compound; symmetry; system; measured; functional; calculated E_g (direct) [eV]
ScGa₃O₆; No. 146; -; -; PBE0; 5.856
ordered Ge₀.₈Si₀.₂; No. 74; biaxial ε_∥ = -0.75%, (010) plane; Ge0.8Si0.2 (hexagonal (lonsdaleite, 2H) random alloy, P63/mmc): band gap = 0.57 eV (nanostructure, 4 K, photoluminescence); DFT-PBE; 0.253